Computed values

Mg4PAsI2 [P2/m] / GGA-PBEsol / B_0 45 GPa
SrRhZn [Imma] / GGA-PBEsol / B_0 81 GPa
TiTa2Ru [I4/mmm] / GGA-PBEsol / elastic constant C33 290.1 GPa / elastic constant C44 107.6 GPa / ν (Hill average) 0.316 / longitudinal sound velocity v_l (polycrystalline) 5.028 km s⁻¹ / isotropic aggregate V_S 2.608 km s⁻¹ / elastic-constant Debye temperature T_D 344.6 K
RbCsZn2As2 [P-3m1] / HSE / mean atomic volume 30.1 Å³ per atom
wurtz-stannite Ag2CdSiS4, +1.6% biaxial strain in the (010) plane / r²SCAN (remark: without LO-TO splitting) / highest optical phonon frequency at Γ 514 cm⁻¹
SiO2 [P6322] / HSE / mean atomic volume 15.9 Å³ per atom [experimental value: SiO2 (P3221): volume 12.58 Å³/atom (298 K, diffraction)]
SrMnGe [P4/nmm] / PBEsol+SOC / DOS within ~0.2 eV of E_F 0.671 states/eV per atom / highest spin magnetic moment among all atomic sites 2.287 μB / max. abs. orbital moment on a single atom 0.026 μB [experimental value: ordered moment 3.29 μB (for Mn, at a low temperature, by neutron diffraction)]
Na2SiSeO6 [R3] / ωB97X / calculated direct gap E_g,dir 10.29 eV
B8 AlAs, +2% uniaxial strain along [0001] / AM05 (remark: doubtful) / energy difference ΔE with respect to the unstrained lattice 1.828 meV per atom
Sc4Ga2N [I4/mmm], on the lattice of Y4Ga2N / GGA-PBEsol / mean nearest-neighbour (NN) spacing 2.460 angstrom / first-shell ⟨d⟩ at the Sc site 2.277 angstrom
Li2PbGeS3Se [Cm], +1% biaxial strain in the (010) plane / r²SCAN / mean atomic volume 22.1 Å³ per atom
TiMo2Ru [F-43m], at 9 GPa / r²SCAN / average Fermi velocity 3.459 10⁵ m/s
Ti2Co [I4/mmm] / r2SCAN+SOC / calculated band gap 0.00 eV [experimental value: Ti2Co (Fd-3m): band gap 0 eV (a metal, no gap)]
Ba3PtAu2As3 [R32] / PET-MAD-S 1.6 (machine-learned potential) / enthalpy of formation -1.09 eV/atom
W4Ag [I4/mmm] / HSE (remark: doubtful: it includes the strain energy of another functional's geometry) / enthalpy of formation 0.55 eV/atom
MgHfGa6 [P4/mmm] / LDA / calculated band gap 0.00 eV
MgCdHg2Se4 [I-42m], -0.8% uniaxial strain along [100] / r²SCAN / energy difference ΔE with respect to the unstrained lattice 0.131 meV per atom / applied uniaxial stress (σ > 0 for tension) -0.183 GPa
CaYIr4 [F-43m], +3% biaxial strain in the (001) plane, other dimensions held / HISS / calculated band gap 0.00 eV
MgSn5 [Cmmm] / BEEF-vdW / enthalpy of formation 0.03 eV/atom
InN [F-43m], at 7.5 GPa / HSE / calculated band gap 0.71 eV [experimental value: InN (zincblende, F-43m) at ambient pressure: band gap 0.61 eV (direct)]
InGaPSb [R3m] / HSE / DOS within ~0.2 eV of E_F 0.035 states/eV per atom
CoZnSb [F-43m] / MACE-MPA-0 (machine-learned potential) / arithmetic mean of the Voigt and Reuss shear moduli 30.47 GPa / VRH-averaged elastic modulus E 82.18 GPa / elastic constant C11 124.2 GPa / elastic constant C12 73.69 GPa / elastic constant C44 34.54 GPa / ν (Hill average) 0.349
Au2Ag8InSb [C2/m] / vdW-DF-cx (remark: doubtful: it includes the strain energy of another functional's geometry) / enthalpy of formation -0.03 eV/atom
LaNaS2 [R3m] / PET-OMAD-S (machine-learned potential) / enthalpy of formation -1.70 eV/atom
Be2Mg2SeTe3 [R3m] / r²SCAN / ρ 4.183 g/cm3 / mean nearest-neighbour (NN) spacing 2.479 angstrom / lattice constant a 4.175 angstrom / cell parameter along the c axis 41.69 angstrom / ⟨d_NN⟩ (Be site, 4-fold coordination) 2.484 angstrom
Au2ZnSiS2Te2 [C2] / r²SCAN (remark: without LO-TO splitting) / highest optical phonon frequency at Γ 537 cm⁻¹
LuSc2S4 [C2/m] / HSE / DOS within ~0.2 eV of E_F 0.242 states/eV per atom
ScAgS2 [P3m1] / GGA-PBEsol / mean atomic volume 20.1 Å³ per atom
WCo2B4 [Immm] / PET-OMat-S (machine-learned potential) / arithmetic mean of the Voigt and Reuss shear moduli 162.2 GPa / VRH-averaged elastic modulus E 415.2 GPa / ν (Hill average) 0.280 / longitudinal sound velocity v_l (polycrystalline) 7.323 km s⁻¹ / isotropic aggregate V_S 4.050 km s⁻¹ / elastic-constant Debye temperature T_D 664.3 K
Nb5TaSn2 [P-4m2] / TM (remark: doubtful: it includes the strain energy of another functional's geometry) / enthalpy of formation -0.28 eV/atom
Pb4SSe3 [R3m] / GW (G0W0@HSE06) / calculated band gap 1.45 eV
KIrS2 [R3m], +1.5% uniaxial strain along [0001] / PBEsol+SOC (remark: without LO-TO splitting) / highest optical phonon frequency at Γ 340 cm⁻¹